First-principles data

Sn3Pd2Ce (space group Pbcm) | DFT (r2SCAN) | theoretical density: 8.65 g/cc | energy above the lowest-energy combination of other phases: -1 meV atom⁻¹ | crystal binding energy relative to isolated atoms: 4.35 eV atom⁻¹ | electronic density of states at the Fermi level N(E<sub>F</sub>): 0.41 per eV per atom
Ag<sub>2</sub>VO<sub>2</sub>(PO<sub>4</sub>) (silver vanadium phosphorus oxide) (space group C2/m, monoclinic) | HSE06 (on a learned potential's structures, which DFT didn't relax again where its forces were small, with any size correction from that potential's own relaxations, and in HSE06's lattice) | HSE06-calculated migration energy E<sub>m</sub> of Cu_i along the easiest route: 0.541 eV
Ag<sub>2</sub>HfBr<sub>6</sub> (space group R-3, rhombohedral) | r²SCAN+D4 | formation energy from the elements: -1.08 eV atom⁻¹
AgMg2GaTe4 (space group I-42m) | an optimally tuned hybrid (PBE-based) | optimally tuned α<sub>SR</sub>: 37.0 % | spread of the Wannier function used for tuning: 3.10 Å²
Ti5N4 (space group I4/m), no spin | DFT (r2SCAN) | formation energy from the elements: -1.81 eV atom⁻¹
Cs<sub>4</sub>Mg<sub>3</sub>Cl<sub>10</sub> (space group I4/mmm, tetragonal) | r²SCAN+rVV10 | G-modulus: 12 GPa | Young's modulus: 32 GPa
Sn<sub>7</sub>Ge<sub>16</sub>WO<sub>48</sub>(021) surface (space group C2, monoclinic) | DFT (r2SCAN) | specific surface energy: 0.88 J m-2
NdGa<sub>3</sub> (space group P6<sub>3</sub>/mmc, hexagonal) | DFT (r2SCAN) | bulk elastic modulus: 74 GPa
kesterite copper zinc tin sulfide | derived from HSE06, and from the study of doping limits (r²SCAN, against HSE06's band edges) | Fermi energy range ΔE<sub>F</sub> between the two doping limits: 0.63 eV
LiTaO<sub>2</sub>(0001) surface (space group P6<sub>3</sub>/mmc, hexagonal) | r²SCAN+U | specific surface energy: 1.14 J m-2
Fe3Sn (space group P63/mmc) | DFT (PBEsol) | maximum local moment m<sub>max</sub>: 2.21 μB | magnetization: 1.45 T | Fermi-level spin polarization magnitude: 3 % | energy advantage of parallel spin alignment over the best alternative arrangement: 41 meV per magnetic atom [experimental value: ordered moment 2.27 μB (single crystal, for Fe, 2 K, SQUID saturation magnetisation per Fe), saturation magnetisation 1.48 T (300 K)]
orthorhombic La<sub>2</sub>CoO<sub>4</sub> | DFT (r2SCAN) | net magnetic moment μ: 0.00 μB/atom